First-principles data

According to rVV10, PbSiP₂ (R3m, rhombohedral) (remark: doubtful: the gap is so narrow that the bands may be crossed or inverted) has a calculated band gap of 0.11 eV. At the GGA-PBEsol level, HfMoC₂ (P3̄m1, trigonal) (in the MoCrC₂ lattice) shows a calculated band gap of 0.00 eV. According to HSE06@PBE, Al₂YLaO₆ (R32, rhombohedral) has a calculated band gap of 6.55 eV. According to PBE+D3(BJ), w-BN (P63mc) (-0.75% biaxial strain in the (0001) plane) has a calculated band gap of 5.11 eV. Measurements on unstrained BN (hexagonal, P63/mmc) find a band gap of 6.4 eV (approximate). According to PBE0@PBE, rock-salt NaBr (Fm-3m) (+3% uniaxial strain along [001], other dimensions held) has a calculated band gap of 5.86 eV. When unstrained NaBr (Fm-3m) is measured, the band gap is 7.7 eV (single crystal). According to DFT-LDA, alpha-tin(II) oxide (ε_biax = +3% in the (001) plane) has a calculated band gap of 0.46 eV. Measurements on unstrained SnO (P4/nmm) find a band gap of 0.7 eV. According to GGA-PBE, CoTe (cobalt monotelluride) (P6₃/mmc, hexagonal) (at 2 gigapascals) has a calculated band gap of 0.00 eV. At the GGA-PBEsol level, Ni₂PtMn₃Sb₃ (P3m1, trigonal) ((0001) biaxial strain, ε∥ = -3%, ε⊥ = 0) shows a calculated band gap of 0.00 eV. According to AM05, caesium silver antimony bromide double perovskite (Fm3̄m, cubic) has a calculated band gap of 0.76 eV. In the lab, Cs2AgSbBr6 (Fm-3m) shows a band gap of 1.64 eV (double perovskite, indirect). According to GGA-PBEsol, GaN (gallium mononitride) (R3̄m, rhombohedral) has a calculated band gap of 0.78 eV. Experimentally, GaN (wurtzite, P63mc) has a band gap of 3.4 eV (optical). According to GGA-PBE, Al₃GaIn₂As₆ (P3m1, trigonal) has a calculated band gap of 0.24 eV. At the HSE06@PBE level, ZnBa₂As₂ (Ibam, orthorhombic) shows a calculated band gap of 1.19 eV.